First-principles data

Task: estimate the PBEsol result for the (10-10) surface of Pt2Si (space group P-62m) (16.9 Å film).
Answer: work function 5.22 eV
Experimentally, Pt2Si (I4/mmm) has a work function of 5.17 eV (photoemission in ultrahigh vacuum).